Calculations on Cu2InGaTe4 in #82 (+2.25% (110) biaxial strain) with PBE0 yield a calculated smallest direct gap of 1.455 eV. In the lab, Cu2InGaTe4 (alloy, I-42d) shows a band gap of 1.27 eV (film, optical absorption).
Calculations on ZnHfN2 in #156 with DFT-r2SCAN yield a calculated smallest direct gap of 3.028 eV.
With LC-ωPBE, we obtain for MgHg5Se4Te2 in #156 (+1% (0001) biaxial strain) a calculated smallest direct gap of 4.181 eV, an energy relative to the unstrained cell of 1.840 meV/atom and a mean in-plane stress, positive in tension of 1.011 GPa.
With mTASK, we obtain for SrCaO2 in #166 (-1.5% (11-20) biaxial strain) a calculated smallest direct gap of 5.633 eV.